Computed values

Task: estimate the r2SCAN meta-GGA result for chalcopyrite ZnGeAs<sub>2</sub>.
Answer: average Zn vibrational frequency ω<sub>av</sub> 152 cm⁻¹, average Ge vibrational frequency ω<sub>av</sub> 191 cm⁻¹ and average As vibrational frequency ω<sub>av</sub> 182 cm⁻¹

Task: estimate the r2SCAN meta-GGA result for bcc V.
Answer: directionally averaged linear thermal expansion coefficient α<sub>L</sub> at 100 K 5.0 10⁻⁶/K, directionally averaged linear thermal expansion coefficient α<sub>L</sub> at 200 K 7.7 10⁻⁶/K, directionally averaged linear thermal expansion coefficient α<sub>L</sub> at room temperature 8.5 10⁻⁶/K, directionally averaged linear thermal expansion coefficient α<sub>L</sub> at 400 K 8.8 10⁻⁶/K, directionally averaged linear thermal expansion coefficient α<sub>L</sub> at 500 K 9.1 10⁻⁶/K and directionally averaged linear thermal expansion coefficient α<sub>L</sub> at 700 K 9.4 10⁻⁶/K
Experiment gives it a linear thermal expansion coefficient of 8.3 10⁻⁶/K (286 to 373 K).

Task: estimate the r2SCAN meta-GGA result for BaGaAsO (space group P6<sub>3</sub>mc) (evaluated at temperature T = 300 K).
Answer: median velocity of phonons carrying heat along the best-conducting direction 1.4 km/s and median heat-carrier lifetime in the most thermally conductive direction 12 ps

Q: What does r²SCAN+rVV10 give for Ca<sub>2</sub>MgSbAs (space group Cmc2<sub>1</sub>)?
A: The per-axis rms displacement of Ca atoms from equilibrium at 0 K is 0.055 angstrom, the per-axis rms displacement of Mg atoms from equilibrium at 0 K is 0.058 angstrom, the per-axis rms displacement of Sb atoms from equilibrium at 0 K is 0.039 angstrom and the per-axis rms displacement of As atoms from equilibrium at 0 K is 0.045 angstrom.

Task: estimate the r²SCAN+rVV10 result for Ba<sub>3</sub>Ca<sub>3</sub>As<sub>4</sub>P<sub>2</sub> (space group P-62m).
Answer: average self-force constant of Ba 89 N/m, average self-force constant of Ca 59 N/m, average self-force constant of As 97 N/m and average self-force constant of P 84 N/m

Task: estimate the r2SCAN meta-GGA result for NaAg(NO<sub>2</sub>)<sub>2</sub> (space group Fdd2).
Answer: stiffness coefficient c<sub>44</sub> 10.2 GPa, stiffness coefficient c<sub>55</sub> 4.2 GPa and stiffness coefficient c<sub>66</sub> 12.4 GPa

Task: estimate the r²SCAN+U result for VSb<sub>2</sub>O<sub>5</sub> (space group Pnma) (evaluated at temperature T = 300 K).
Answer: median heat-carrier MFP 12 nm, median phonon group velocity (heat-carrying modes) 2.0 km/s and κ-weighted median phonon relaxation time 6.5 ps

Q: What does r2SCAN meta-GGA give for LaAlTeO<sub>6</sub> (space group P-31c)?
A: The energy above hull (E<sub>hull</sub>) is 0.0 meV/atom, the cohesive energy is 5.57 eV atom⁻¹, the density is 5.54 g cm⁻³ and the ΔH<sub>f</sub> (incl. SOC) is -2.579 eV atom⁻¹.

Q: What does r2SCAN meta-GGA give for MnHC<sub>2</sub>O<sub>3</sub> (space group P2<sub>1</sub>/c)?
A: The per-axis rms displacement of Mn atoms from equilibrium at 298 K is 0.108 angstrom, the per-axis rms displacement of H atoms from equilibrium at 298 K is 0.169 angstrom, the per-axis rms displacement of C atoms from equilibrium at 298 K is 0.101 angstrom and the per-axis rms displacement of O atoms from equilibrium at 298 K is 0.119 angstrom.

Task: estimate the r2SCAN meta-GGA result for BaHCl (space group P4/nmm).
Answer: specific heat at constant volume at 298 K 0.328 kJ/(kg K)

Task: estimate the r²SCAN+rVV10 result for ordered GeSe<sub>0.875</sub>S<sub>0.125</sub> (space group P-1).
Answer: root-mean-square displacement of germanium atoms along a at 298 K 0.116 angstrom, r.m.s. amplitude of vibration of germanium parallel to the b axis at 298 K 0.116 angstrom, u<sub>rms</sub> of Ge along c at 298 K 0.126 angstrom, root-mean-square displacement of selenium atoms along a at 298 K 0.107 angstrom, r.m.s. amplitude of vibration of selenium parallel to the b axis at 298 K 0.107 angstrom and u<sub>rms</sub> of Se along c at 298 K 0.119 angstrom

Task: estimate the r2SCAN meta-GGA result for ZnGeTeO<sub>6</sub> (space group P312).
Answer: maximum thickness-shear-mode (TSM) coupling coefficient k² 0.0 %, largest effective transverse piezoelectric coefficient of a clamped film 0.07 C m⁻² and highest piezoelectric harvester figure of merit 0.05 GPa

Task: estimate the r2SCAN meta-GGA result for KScMo<sub>2</sub>O<sub>8</sub> (space group P-3m1).
Answer: highest polar longitudinal optical phonon frequency 976 cm⁻¹

Task: estimate the r²SCAN and HSE06 result for CaAuF<sub>4</sub> (space group I4/mcm).
Answer: highest polar longitudinal optical phonon frequency 503 cm⁻¹

Task: estimate the HSE06 hybrid DFT result for RbCoF<sub>3</sub> (space group Cmcm).
Answer: ε<sub>∞</sub> 2.30, refractive index n 1.52, optical anisotropy Δn 0.009, below-gap reflectance 0.042 and electronic contribution to the polarizability 5.26 Å³ per formula unit
Experiment gives RbCoF3 (Pm-3m) an electronic permittivity of 2.18 (infrared reflectivity fit) and a refractive index of 1.504 (powder, at 589 nm, grain immersion).

Task: estimate the r2SCAN meta-GGA result for Zr<sub>2</sub>Pt<sub>2</sub>GaSb (space group I-42d).
Answer: per-axis rms displacement of Zr atoms from equilibrium at 0 K 0.034 angstrom, per-axis rms displacement of Pt atoms from equilibrium at 0 K 0.029 angstrom, per-axis rms displacement of Ga atoms from equilibrium at 0 K 0.040 angstrom and per-axis rms displacement of Sb atoms from equilibrium at 0 K 0.032 angstrom